First-principles data

Task: estimate the M06-SX result for N (C2221) (at 1.5 GPa).
Answer: photon energy at which the absorption coefficient reaches 10 μm⁻¹ 10.73 eV, optical reflectance for 589 nm light 2.969 %, refractive index n (λ = 589 nm) 1.416, extinction coefficient at 589 nm 0.000, refractive index n (λ = 193 nm) 1.490 and extinction coefficient at 193 nm 0.000
Measurements on N2 (solid) at ambient pressure find a refractive index of 1.22 (4 K).

Task: estimate the TASK result for SiO₂ (P6₃22) (ε_[112̄0] = -0.8%, uniaxial).
Answer: photon energy at which the absorption coefficient reaches 10 μm⁻¹ 10.83 eV, optical reflectance for 589 nm light 2.412 %, refractive index n (λ = 589 nm) 1.368, extinction coefficient at 589 nm 0.000, refractive index n (λ = 193 nm) 1.423 and extinction coefficient at 193 nm 0.000
Experiment gives unstrained SiO2 (quartz) a refractive index of 1.544 (at 589 nm, single tabulated index).

Task: estimate the GW (G0W0@HSE06) result for Ba2BiSbO6 (R-3) (-0.5% biaxial strain in the (0001) plane).
Answer: photon energy at which the absorption coefficient reaches 10 μm⁻¹ 4.553 eV, optical reflectance for 589 nm light 13.04 %, refractive index n (λ = 589 nm) 2.130, extinction coefficient at 589 nm 0.000, refractive index n (λ = 193 nm) 2.515 and extinction coefficient at 193 nm 1.044

Task: estimate the r2SCAN result for beta-HfBaP₂O₈.
Answer: photon energy at which the absorption coefficient reaches 10 μm⁻¹ 6.010 eV, optical reflectance for 589 nm light 6.924 %, refractive index n (λ = 589 nm) 1.714, extinction coefficient at 589 nm 0.000, refractive index n (λ = 193 nm) 2.167 and extinction coefficient at 193 nm 0.467

Q: What does HSE06 give for TiCaP₂O₈ (C2/m) (+2.4% isotropic strain within the (100) plane)?
A: The photon energy at which the absorption coefficient reaches 10 μm⁻¹ is 4.651 eV, the optical reflectance for 589 nm light is 8.485 %, the refractive index n (λ = 589 nm) is 1.822, the extinction coefficient at 589 nm is 0.000, the refractive index n (λ = 193 nm) is 1.887 and the extinction coefficient at 193 nm is 0.416.

Q: What does TASK give for Cu₂InYTe₄ (P2/m)?
A: The photon energy at which the absorption coefficient reaches 10 μm⁻¹ is 1.812 eV, the optical reflectance for 589 nm light is 33.76 %, the refractive index n (λ = 589 nm) is 3.563, the extinction coefficient at 589 nm is 0.834, the refractive index n (λ = 193 nm) is 1.873 and the extinction coefficient at 193 nm is 2.057.

Q: What does PBEsol give for Ga₆Ba₄O₁₂S (I4̄3m) (in the unit cell of Sr₄Ga₆O₁₂S)?
A: The photon energy at which the absorption coefficient reaches 10 μm⁻¹ is 4.306 eV, the optical reflectance for 589 nm light is 10.15 %, the refractive index n (λ = 589 nm) is 1.935, the extinction coefficient at 589 nm is 0.000, the refractive index n (λ = 193 nm) is 1.915 and the extinction coefficient at 193 nm is 0.629.

Task: estimate the DD-r2SCANH result for ordered KLi₂Sb₀.₅As₀.₅ (Pmm2) ((001) plane strained biaxially by +2.25%, remaining dimensions unchanged).
Answer: photon energy at which the absorption coefficient reaches 10 μm⁻¹ 2.979 eV, optical reflectance for 589 nm light 20.22 %, refractive index n (λ = 589 nm) 2.633, extinction coefficient at 589 nm 0.044, refractive index n (λ = 193 nm) 0.966 and extinction coefficient at 193 nm 1.774

Q: What does r2SCAN give for Be₃Pb₃S₂Se₄ (Cm) (ε_[010] = +0.75%, uniaxial)?
A: The photon energy at which the absorption coefficient reaches 10 μm⁻¹ is 2.424 eV, the optical reflectance for 589 nm light is 28.75 %, the refractive index n (λ = 589 nm) is 3.278, the extinction coefficient at 589 nm is 0.319, the refractive index n (λ = 193 nm) is 1.793 and the extinction coefficient at 193 nm is 1.924.

Q: What does HSE06 give for chalcopyrite AgGaS2 (I-42d)?
A: The photon energy at which the absorption coefficient reaches 10 μm⁻¹ is 3.579 eV, the optical reflectance for 589 nm light is 19.48 %, the refractive index n (λ = 589 nm) is 2.580, the extinction coefficient at 589 nm is 0.001, the refractive index n (λ = 193 nm) is 2.459 and the extinction coefficient at 193 nm is 1.461.
Measurements on AgGaS2 (I-42d) find a refractive index of 2.4 (chalcopyrite, mid-infrared).

Q: What does SCAN give for delafossite AgAlO2 (R-3m)?
A: The photon energy at which the absorption coefficient reaches 10 μm⁻¹ is 3.278 eV, the optical reflectance for 589 nm light is 18.27 %, the refractive index n (λ = 589 nm) is 2.493, the extinction coefficient at 589 nm is 0.000, the refractive index n (λ = 193 nm) is 0.899 and the extinction coefficient at 193 nm is 1.122.

Task: estimate the LDA result for NiAs-type BaO (-2.4% isotropic strain within the (112̄0) plane).
Answer: photon energy at which the absorption coefficient reaches 10 μm⁻¹ 3.603 eV, optical reflectance for 589 nm light 16.37 %, refractive index n (λ = 589 nm) 2.359, extinction coefficient at 589 nm 0.000, refractive index n (λ = 193 nm) 2.276 and extinction coefficient at 193 nm 1.313
Experimentally, unstrained BaO (rock-salt, Fm-3m) has a refractive index of 1.98 (at 589 nm).

Task: estimate the DD-PBE0 result for PbZrHf₂O₈ (P4̄2m).
Answer: photon energy at which the absorption coefficient reaches 10 μm⁻¹ 4.178 eV, optical reflectance for 589 nm light 14.93 %, refractive index n (λ = 589 nm) 2.260, extinction coefficient at 589 nm 0.000, refractive index n (λ = 193 nm) 2.571 and extinction coefficient at 193 nm 0.262

Task: estimate the PBEsol result for ZnPd₃O₆ (Cmmm).
Answer: photon energy at which the absorption coefficient reaches 10 μm⁻¹ 1.319 eV, optical reflectance for 589 nm light 47.35 %, refractive index n (λ = 589 nm) 3.717, extinction coefficient at 589 nm 2.447, refractive index n (λ = 193 nm) 1.366 and extinction coefficient at 193 nm 1.640

Q: What does TASK give for ordered In₀.₂₅Al₀.₇₅Se (P6₃mc)?
A: The photon energy at which the absorption coefficient reaches 10 μm⁻¹ is 3.605 eV, the optical reflectance for 589 nm light is 18.03 %, the refractive index n (λ = 589 nm) is 2.476, the extinction coefficient at 589 nm is 0.000, the refractive index n (λ = 193 nm) is 2.878 and the extinction coefficient at 193 nm is 1.846.

Task: estimate the PBEsol result for ordered IrBiTe₀.₂₅S₀.₇₅ (R3).
Answer: photon energy at which the absorption coefficient reaches 10 μm⁻¹ 1.135 eV, optical reflectance for 589 nm light 54.07 %, refractive index n (λ = 589 nm) 4.597, extinction coefficient at 589 nm 2.951, refractive index n (λ = 193 nm) 1.509 and extinction coefficient at 193 nm 2.445

Q: What does DD-RSH-CAM give for β-BeO ((100) plane strained biaxially by +3%, remaining dimensions unchanged)?
A: The photon energy at which the absorption coefficient reaches 10 μm⁻¹ is 11.23 eV, the optical reflectance for 589 nm light is 4.888 %, the refractive index n (λ = 589 nm) is 1.568, the extinction coefficient at 589 nm is 0.000, the refractive index n (λ = 193 nm) is 1.634 and the extinction coefficient at 193 nm is 0.000.
Measurements on unstrained BeO (hexagonal, P63mc) find a refractive index of 1.719 (293 K).

Task: estimate the HSE06 result for Bi₂Ca₂O₇ (C2/m).
Answer: photon energy at which the absorption coefficient reaches 10 μm⁻¹ 3.083 eV, optical reflectance for 589 nm light 12.79 %, refractive index n (λ = 589 nm) 2.113, extinction coefficient at 589 nm 0.000, refractive index n (λ = 193 nm) 1.881 and extinction coefficient at 193 nm 0.386

Q: What does M11 give for rock salt MgTe (uniaxially strained by +1% along [001], zero transverse strain)?
A: The photon energy at which the absorption coefficient reaches 10 μm⁻¹ is 8.070 eV, the optical reflectance for 589 nm light is 12.85 %, the refractive index n (λ = 589 nm) is 2.118, the extinction coefficient at 589 nm is 0.000, the refractive index n (λ = 193 nm) is 2.548 and the extinction coefficient at 193 nm is 0.000.

Task: estimate the PBEsol result for CuLi₂SbS₄ (Pc).
Answer: photon energy at which the absorption coefficient reaches 10 μm⁻¹ 1.486 eV, optical reflectance for 589 nm light 18.42 %, refractive index n (λ = 589 nm) 2.276, extinction coefficient at 589 nm 0.655, refractive index n (λ = 193 nm) 1.980 and extinction coefficient at 193 nm 1.787

Q: What does mBJ give for CsClF₆ (R3̄m)?
A: The photon energy at which the absorption coefficient reaches 10 μm⁻¹ is 3.868 eV, the optical reflectance for 589 nm light is 6.986 %, the refractive index n (λ = 589 nm) is 1.718, the extinction coefficient at 589 nm is 0.000, the refractive index n (λ = 193 nm) is 1.598 and the extinction coefficient at 193 nm is 0.000.

Task: estimate the PBEsol result for TaLaMg₂O₆ (R3̄).
Answer: photon energy at which the absorption coefficient reaches 10 μm⁻¹ 4.441 eV, optical reflectance for 589 nm light 13.32 %, refractive index n (λ = 589 nm) 2.150, extinction coefficient at 589 nm 0.000, refractive index n (λ = 193 nm) 2.007 and extinction coefficient at 193 nm 1.188

Task: estimate the r2SCAN result for Mg₂GeO₄ (C2/m).
Answer: photon energy at which the absorption coefficient reaches 10 μm⁻¹ 5.369 eV, optical reflectance for 589 nm light 8.764 %, refractive index n (λ = 589 nm) 1.841, extinction coefficient at 589 nm 0.000, refractive index n (λ = 193 nm) 2.129 and extinction coefficient at 193 nm 0.297
In experiments on Mg2GeO4 (Fd-3m), the refractive index is 1.769 (powder, at 589 nm, grain immersion in white light).

Task: estimate the r2SCAN result for wolframite-type MoNiO₄.
Answer: photon energy at which the absorption coefficient reaches 10 μm⁻¹ 2.374 eV, optical reflectance for 589 nm light 28.83 %, refractive index n (λ = 589 nm) 3.299, extinction coefficient at 589 nm 0.243, refractive index n (λ = 193 nm) 1.937 and extinction coefficient at 193 nm 1.280